We ran r2SCAN+D4 on K2NiF4-type Ca2SiO4 [I4/mmm] (+1% biaxial strain in the (100) plane) and found that its volume is 11 Å³/atom. Experimentally, unstrained Ca2SiO4 (P21/c) has a volume of 12.38 Å³/atom (diffraction).
We ran PBEsol+DMFT on RhLa₂C [Immm, no. 71] and found that its largest lasting moment of a d shell in the paramagnet is 0.053 μB, its largest instantaneous moment of a d shell is 1.272 μB and its mass enhancement of the quasiparticles is 1.029.
We ran optB88-vdW on Ru₂TiZrN₄ [Pmmm, no. 47] and found that its density of states within about 0.2 eV of the Fermi level is 0.723 states/eV per atom, its spin polarisation near the Fermi level is -19.33 % and its largest spin moment on one atom is 0.337 μB.
We ran DFT (PBEsol) on TlCsBr₂ [R3̄m, no. 166] and found that its elastic constant C33 is 20.69 GPa, its elastic constant C44 is 12.10 GPa, its Poisson's ratio (Hill average) is 0.328, its longitudinal speed of sound in a polycrystal is 2.217 km/s, its transverse speed of sound in a polycrystal is 1.123 km/s and its elastic Debye temperature is 109.1 K.
We ran HSE06+BSE on PdFr₂H₆ [Fm3̄m, no. 225] (P = 3 GPa) and found that its binding energy of the lowest direct exciton is 0.984 eV and its refractive index at 589 nm with excitons is 2.041.
We ran r2SCAN+rVV10 on InZnPtBa [R3m, no. 160] and found that its computed band gap is 0.0 eV.
When NiAs2 [C2/c] is calculated with DFT (PBEsol), the volume is 17 Å³/atom. In the lab, NiAs2 (Pnnm) shows a volume of 16.29 Å³/atom (diffraction).
When ZnAu₂SiTe₄ [I4̄2m, no. 121] is calculated with DFT (PBEsol), the lowest optical phonon at the zone centre (negative if imaginary) is 23.80 cm⁻¹.